First-principles data

compound & symmetry & system & theory & remark & result & expt. \\
\hline
monoclinic AlIn₅AsNSb₄ & Pm & - & HSE06 hybrid DFT & doubtful: the step to a band edge, which was taken from another method's bands, may not hold here & calculated VBM–CBM gap 0.0 eV & - \\
trigonal Sn₄CuPd₃ (10-10) & P-3m1 & t_film = 10.7 Å & DFT (PBEsol) & doubtful: it includes the strain energy of another functional's geometry & surface formation energy 1.0 J/m^2 & - \\
monoclinic PtSnSe₄ & P2/m & As_Se (next to 1 Pt and 2 Sn), 1/16 substitution & PET-OMat-S (machine-learned potential) & doubtful: it includes the strain energy of another functional's geometry & substitution energy 1.0 eV & - \\
TaNb3 & Fm-3m & - & r2SCAN meta-GGA & - & calculated VBM–CBM gap 0.0 eV & - \\
Co3Fe & Pm-3m & - & DFT (PBEsol) & - & mean atomic volume 11 Å3/atom & - \\
cubic OsCaSrH₆ & F-43m & - & MACE-MPA-0+D3(BJ) (machine-learned potential) & - & mean atomic volume 11 Å3/atom & - \\
orthorhombic zinc monoantimonide (010) & Pbca & t_film = 7.7 Å & DFT (PBEsol) & - & VBM depth below vacuum 4.5 eV & - \\
monoclinic arsenic telluride (As₂Te₃) & C2/m & V_Te[0] (site 1 of 3), periodic cell with 30 atoms & DFT-LDA & - & calculated largest eigenvalue gap in the neighborhood of the Fermi level 0.220 eV & undoped As2Te3 (C2/m): band gap 1.0 eV (298 K) \\
triclinic Sn₄S₃O₅ & P1 & - & DFT (PBE) & - & heat of formation -0.9 eV atom⁻¹ & - \\
monoclinic Al₄SbPAs₂ & Pm & V_P[0], 32-atom host supercell, chemical potentials taken from the elemental phases & DFT (PBE) & - & formation energy E_f 4.1 eV & - \\
SnGe2O6 & C2/c & - & LAK & - & calculated smallest direct gap 3.157 eV & - \\
α-tin & Fd-3m & Cuᵢ[0], periodic cell with 32 atoms & DFT (PBE) & - & density of electronic states g(E) within roughly 0.4 eV on either side of the Fermi level 0.147 states/eV per atom & - \\
rhombohedral Al₂AsSb (11-20) & R3m & t_film = 10.5 Å & PET-OMat-S (machine-learned potential) & - & surface formation energy 0.5 J/m^2 & - \\
cubic In₄As₃P & P-43m & V_P[0], periodic cell with 32 atoms & HSE06 hybrid DFT & doubtful: the step to a band edge, which was taken from another method's bands, may not hold here & calculated energy gap between occupied and unoccupied states 0.000 eV & - \\
rhombohedral In₅P₃Sb₂ & R3m & - & PBE0 & - & calculated smallest direct gap 0.384 eV & - \\
low cristobalite (silica) & - & - & r2SCAN meta-GGA & - & G_Hill 42.46 GPa; modulus of elasticity (Hill average) 64.60 GPa; C11 57.35 GPa; C12 4.62 GPa; C13 -9.11 GPa; C33 46.69 GPa & shear modulus 39.1 GPa (Hill average of Brillouin-scattering elastic constants), Young's modulus 65.2 GPa (Hill average of Brillouin-scattering elastic constants), C11 59.4 GPa (Brillouin scattering), C12 3.8 GPa (single crystal, Brillouin scattering), C13 -4.4 GPa (Brillouin scattering), C33 42.4 GPa (single crystal, Brillouin scattering) \\
tetragonal gadolinium dicarbide (GdC₂) & I4/mmm & (110) face, t_film = 5.2 Å & r²SCAN+rVV10 & not the ground state & net magnetization 2.3 Bohr magnetons per atom & - \\
monoclinic GeSiCSn & Cm & - & MS2 & doubtful: it includes the strain energy of another functional's geometry & heat of formation 0.4 eV atom⁻¹ & - \\
ZrSiC2 & P63mc & - & DFT (PBE) & - & harmonic average of the effective mass of holes over crystal directions 0.685 m_e & - \\
Heusler GaPd₂Li & - & V_Pd[0], periodic cell with 32 atoms & AM05 & doubtful & density of electronic states g(E) within roughly 0.4 eV on either side of the Fermi level 0.366 states/eV per atom & - \\
orthorhombic W₃TaS₈ & Pmm2 & V_S[0] (site 4 of 4), 24-atom host supercell, chemical potentials taken from the elemental phases & r²SCAN+D3(BJ) & - & formation energy E_f 3.1 eV & - \\
orthorhombic Be₈SbTe₇ & Fmm2 & dopants close together & r2SCAN meta-GGA & - & net magnetic moment of the simulation cell (spin only) 0.004 Bohr magnetons; largest atomic spin magnetic moment 0.000 Bohr magnetons & - \\
monoclinic VHfSe₄ & C2/m & ultrathin sheet, 2L & rev-vdW-DF2 & - & workfunction 5.6 eV & - \\
triclinic ScYGeSiO₇ & P1 & - & SevenNet-0+D3(BJ) (machine-learned potential) & - & G_Hill 49.48 GPa; modulus of elasticity (Hill average) 131.4 GPa; highest phonon frequency at q = 0 for the cell used in the calculation 941.0 cm^-1; excess enthalpy over a mechanical mixture of Cm Y₂GeSiO₇ and Cm Sc₂GeSiO₇ -5.540 meV per atom; VRH Poisson's ratio 0.328; polycrystalline longitudinal sound velocity 6.866 km/s & - \\